{"formula": "Ir2Si", "sg": "P-62m, no. 189", "xc": "PET-OMat-S (machine-learned potential)", "volume per atom [A^3/atom]": 14}
{"formula": "BaAuNiGa", "sg": "R3m, no. 160", "xc": "DFT-PBEsol", "remark": "without LO-TO splitting", "highest phonon wavenumber at q = 0 (without LO–TO splitting) [1/cm]": 203}
{"formula": "Pb2SeTe", "sg": "Pmm2, no. 25", "case": "ε_[010] = +1.6%, uniaxial", "measured": "unstrained PbSe0.5Te0.5 (alloy, Fm-3m): band gap = 0.3 eV (300 K, optical gap)", "xc": "DFT-HSE06", "computed VBM–CBM gap [eV]": 0.8}
{"formula": "Ta2Ru", "sg": "P4/mmm, no. 123", "xc": "MS0", "formation energy per atom [eV/atom]": -0.3}